DFT results

With GGA-PBEsol, we obtain for Tl2ThSnS4 (P2/m) a bulk modulus of 45 GPa.
With PET-MAD-S 1.6 (machine-learned potential), we obtain for intermetallic Rh2Sn3Pb (Fmm2) (at 12 GPa) a volume of 18.5 Å³ per atom.
With GGA-PBEsol, we obtain for intermetallic MgSc2Ni (P4/mmm) a lattice constant a of 3.195 Å, a lattice constant c of 7.457 Å, a density of 3.772 g/cm³ and a mean distance to the nearest neighbour of 2.822 Å.
Calculations on tellurium disulfide (TeS2) (C2) (sheared by +2.25% between the [001] and [010] axes) with PET-MAD-S 1.6+D3(BJ) (machine-learned potential) (remark: doubtful: it relaxed to a cell whose proportions differ from the given one's by over 8%; without LO-TO splitting) yield a highest zone-center phonon frequency of 413 cm⁻¹.
With PET-OMat-S+D3(BJ) (machine-learned potential), we obtain for Al2GaP3Ge3S3 (P31m) a bulk modulus of 37 GPa.
Calculations on Sn2Ge5Si (P3m1) (+1.5% uniaxial strain along [0001]) with PET-OMat-S (machine-learned potential) (remark: without LO-TO splitting) yield a highest zone-center phonon frequency of 350 cm⁻¹.
Calculations on GeFBr (C2/m) with r2SCAN+rVV10 yield a lowest optical phonon at the zone centre (negative if imaginary) of 40.15 cm⁻¹.
Calculations on strontium hexafluoroplumbate (SrPbF6) (R-3m) (constrained to the SrGeF6 lattice) with PBEsol+U yield a lowest optical phonon at the zone centre (negative if imaginary) of -144.5 cm⁻¹.
With GGA-PBEsol, we obtain for Ca3AsIBr2 (P4/mmm) a formation energy of -1.78 eV per atom.
In the lab, unstrained Ca3GeO (Pm-3m) shows a volume of 21.14 Å³/atom (diffraction). With PET-OMat-S (machine-learned potential), we obtain for cubic antiperovskite Ca3GeO (Pm-3m) (+0.75% uniaxial strain along [001]) a volume of 21.4 Å³ per atom.
With HSE, we obtain for BaGa2PbO6 (R-3) a calculated smallest direct gap of 3.964 eV.
With GGA-PBEsol, we obtain for ordered Zr2Si0.5Ge0.5 (Imma) a bulk modulus of 126 GPa.
With r²SCAN, we obtain for calcium gold silver silicide (CaAuAgSi2) (F222) a volume of 18.9 Å³ per atom.
Calculations on scandium thallium telluride (ScTlTe3) (Cmc21) with HSE06+D3(BJ) yield a calculated band gap of 0.31 eV.
Calculations on chalcopyrite MgSiP2 (I-42d) with GGA-PBEsol yield an elastic constant C33 of 78.48 GPa, an elastic constant C44 of 50.04 GPa, a Poisson's ratio (Hill average) of 0.315, a longitudinal speed of sound in a polycrystal of 7.186 km/s, a transverse speed of sound in a polycrystal of 3.736 km/s and an elastic Debye temperature of 453.2 K.
As measured, unstrained MgGeO3 (Pbca) has an optical gap of 5.68 eV (polycrystal, 295 K, diffuse reflectance). With r²SCAN, we obtain for post-perovskite MgGeO3 (Cmcm) (+0.75% uniaxial strain along [010]) a calculated band gap of 3.64 eV.
Calculations on Ta2Fe3Mn (R-3m) with MACE-MPA-0 (machine-learned potential) yield an elastic constant C44 of 49.48 GPa, a Poisson's ratio (Hill average) of 0.368, a longitudinal speed of sound in a polycrystal of 4.791 km/s, a transverse speed of sound in a polycrystal of 2.192 km/s and an elastic Debye temperature of 312.4 K.
Calculations on Hf3NbC2N2 (P4mm) with r²SCAN yield a volume of 11.8 Å³ per atom.
Calculations on HfZr2Ru3 (P4/mmm) with GGA-PBEsol yield a volume of 16.8 Å³ per atom.
Calculations on ilmenite-type MnNiO3 ((0001) biaxial strain, ε = -3%) with PET-OMat-S (machine-learned potential) (remark: without LO-TO splitting) yield a highest zone-center phonon frequency of 655 cm⁻¹.
With MACE-MPA-0 (machine-learned potential), we obtain for In3GaGe4O14 (R-3m) an elastic Debye temperature of 487.3 K.
Calculations on TaPd3 (Pmmn) (on the lattice of TaNi3) with r²SCAN yield a mean distance to the nearest neighbour of 2.529 Å and a mean distance from the Pd site to its 12 nearest neighbours of 2.569 Å.
Calculations on Mg4HfGe3O12 (P-1) with GGA-PBEsol yield a volume of 9.8 Å³ per atom.
With PET-MAD-S 1.6 (machine-learned potential), we obtain for magnesium copper antimonide (Mg2Cu3Sb) (P-3m1) a formation energy of -0.02 eV per atom.